Calculated properties

Crystal	Symmetry	Case	Method	Remark	Result	lab value
chalcopyrite GaAgTe2	-	-	revPBE	without LO-TO splitting	top zone-centre optical mode 185 cm^-1	-
LaCsP4O12	P21, No. 4	-	vdW-DF-cx	-	a 7.241 Å; lattice constant b 9.318 Å; unit-cell parameter c 8.855 Å; interaxial angle β 99.34 deg	-
Cs2SO4	Pnma	-	HSE06+D3	-	ω_max(Γ) with LO-TO splitting 1190 cm^-1	-
CeS	Fm-3m, No. 225	-	revTPSS	-	orientation-averaged shear modulus G 54.4 GPa; polycrystalline Young's modulus E 137 GPa; ν_iso 0.256; second-order elastic constant C11 260 GPa; second-order elastic constant C12 9.7 GPa; second-order elastic constant C13 9.7 GPa	-
Au2Ti	I4/mmm, No. 139	-	rev-vdW-DF2	in its own antiferromagnetic order	net magnetization 0.00 Bohr magnetons per atom	-
orthorhombic Fe7C3	Pnma, No. 62	-	BLYP	-	net magnetization 1.23 Bohr magnetons per atom	-
211 MAX phase AlNb2C	-	-	BEEF-vdW	-	a 3.115 Å; unit-cell parameter c 13.951 Å	a = 3.107, c = 13.888 Å (polycrystal, aluminium-poor samples)
rutile-type NiF2	-	-	HSEsol	in its own antiferromagnetic order	net magnetization 0.00 Bohr magnetons per atom	-
Bi3O4Cl	C2/c, No. 15	-	r²SCAN0	-	calculated bandgap energy 4.80 eV	optical gap 2.79 eV (powder, indirect)
sillenite Bi12GeO20	-	-	r²SCAN0	-	total (electronic + ionic) dielectric constant 40.5	static permittivity 38 (298 K, clamped)
Mn3Al2Si3O12	Ia-3d	-	rVV10	-	bulk modulus B0 162 GPa	bulk modulus 171.8 GPa (spessartine, powder, static compression XRD)
monoclinic Cu2GeS3	Cc	on the r2SCAN structure	HSE06 hybrid DFT	-	calculated min. direct gap 1.20 eV	band gap 1.59 eV (exciton photoluminescence)